Calculated properties

Calculations on LaYTe$_{6}$ (Amm2, No. 38) (+2.4% equibiaxial strain in (001), other strain components zero) with PBE+D3(BJ) yield an average nearest-neighbour interatomic distance of 3.173 Å, a smallest first-neighbour distance of lanthanum of 3.273 Å and a longest La bond length in the first coordination shell of 3.390 Å.
With HSEsol, we obtain for a sheet of Ge2SSe (+2% biaxial strain in its plane) a conduction band minimum below the vacuum level of 3.35 eV.
Calculations on Ba$_{2}$TiRuO$_{6}$ (Fm-3m, No. 225) (initialized in the I4/m phase) with DFT (PBEsol) yield an electronic density of states at the Fermi level N(E$_{F}$) of 0.231 states/eV per atom.
With r2SCAN meta-GGA, we obtain for Sn$_{2}$ZrTiO$_{6}$ (Pmm2, No. 25) (remark: doubtful) an effective mass of electrons of 1.45 m₀.
With DFT-LDA, we obtain for RbAuO$_{2}$ (Cmcm, No. 63) (+1.6% (001) biaxial strain) a calculated direct gap E$_{g}$,dir of 1.918 eV.
Calculations on Hf$_{3}$GeSi$_{2}$N$_{8}$ (Pm, No. 6) with PET-MAD-S 1.6 (machine-learned potential) (remark: without LO-TO splitting) yield an ω$_{max}$(Γ) of 981 cm^-1.
Calculations on SnZrGe$_{2}$Si$_{2}$N$_{8}$ (Pm, No. 6) (+3% (010) biaxial strain) with DFT (PBE) yield a V/N of 14.1 Å³ per atom.
As measured, unstrained YFe2Si2 (I4/mmm) has a = 3.91, c = 9.92 Å (powder). With DFT (PBEsol), we obtain for YFe$_{2}$Si$_{2}$ (I4/mmm, No. 139) (-1% (001) biaxial strain) a lattice parameter along the a axis of 3.880 Å, a cell parameter along the c axis of 9.585 Å, a ρ$_{calc}$ of 5.911 g/cm3, an average nearest-neighbour interatomic distance of 2.403 Å, a smallest first-neighbour distance of iron of 2.249 Å and a longest Fe bond length in the first coordination shell of 2.249 Å.
Calculations on Hf2SiN4 (Cc) with DFT (PBEsol) yield an effective mass of electrons of 1.47 m₀.
Calculations on ordered Ge$_{1.5}$Si$_{1.5}$N$_{4}$ (C2, No. 5) with HSE06@PBE yield a calculated direct gap E$_{g}$,dir of 4.823 eV.
Calculations on Ba$_{2}$YCu$_{3}$O$_{8}$ (P4/mmm, No. 123) (+1.5% equibiaxial strain in (100), other strain components zero) with DFT (PBEsol) yield a near-Fermi-level density of states (DOS, window half-width ≈ 0.4 eV) of 0.549 states/eV per atom, an E$_{strain}$ of 4.408 meV per atom and a half-trace of the in-plane stress tensor (compression negative) of 4.097 GPa.
With DFT (PBEsol), we obtain for delafossite AgInO$_{2}$ (R-3m, No. 166) (-0.5% (0001) biaxial strain) an E$_{strain}$ of 0.520 meV per atom and a half-trace of the in-plane stress tensor (compression negative) of -0.990 GPa.
With DFT (PBEsol), we obtain for Sr$_{2}$MgWO$_{6}$ (P4/mcc, No. 124) a maximum zone-centre vibrational frequency of the computational cell of 860.0 cm^-1 and a relative energy E$_{rel}$ (reference: I4/m ordering) of 99.22 meV per atom.
With CHGNet 0.3.0+D3(BJ) (machine-learned potential), we obtain for CdZnSSe (P3m1, No. 156) a Hill shear modulus of 14.07 GPa, a Young's modulus E in the Hill approximation of 39.13 GPa, a c$_{11}$ of 78.16 GPa, a c$_{12}$ of 44.48 GPa, a c$_{13}$ of 48.27 GPa and a c$_{33}$ of 105.5 GPa.
With rev-vdW-DF2, we obtain for GeIn$_{2}$S$_{2}$Te$_{2}$ (R3m, No. 160) a ρ$_{calc}$ of 5.743 g/cm3, an average nearest-neighbour interatomic distance of 2.703 Å, a lattice parameter along the a axis of 3.753 Å, a cell parameter along the c axis of 44.21 Å and a mean distance between the In site and its first-shell neighbors of 2.891 Å.
Calculations on Al$_{2}$Se$_{2}$ClBr (Pmm2, No. 25) (-2.4% (001) biaxial strain) with PBE+D3(BJ) yield a V/N of 21.9 Å³ per atom.
Calculations on WO3 (Cmcm) (+3% shear strain between [001] and [100]) with MACE-MPA-0 (machine-learned potential) yield a softest optical mode frequency at q = 0 (negative if unstable) of -52.47 cm^-1.
When CuInO2 (R-3m) is measured, the volume is 13.60 Å³/atom (diffraction). Calculations on CuInO$_{2}$ (P4mm, No. 99) with DFT-LDA yield a V/N of 11.5 Å³ per atom.
With DFT (PBE), we obtain for MgHfSi2O7 (C2) (-2.4% biaxial strain in the (010) plane) a V/N of 11.5 Å³ per atom.
Calculations on AlOF (Pmmn, No. 59) with DFT-LDA yield a calculated E$_{g}$ of 5.36 eV.
Calculations on ScRuFe2O6 (R3) with PET-OMat-S (machine-learned potential) yield a V/N of 11.0 Å³ per atom.
In experiments on unstrained LiH (Fm-3m), the static permittivity is 12.9 (298 K, lithium-7 isotope). With DFT (PBEsol), we obtain for NaCl-type LiH (+1.6% [111] uniaxial strain) an ε$_{s}$ of 14.3.
Calculations on TeMoO6 (P4/mmm) with LAK (remark: doubtful: it includes the strain energy of another functional's geometry) yield a heat of formation of -1.51 eV atom⁻¹.
With r2SCAN meta-GGA, we obtain for PbHfH$_{6}$ (C2/m, No. 12) a near-Fermi-level density of states (DOS, window half-width ≈ 0.2 eV) of 0.069 states/eV per atom.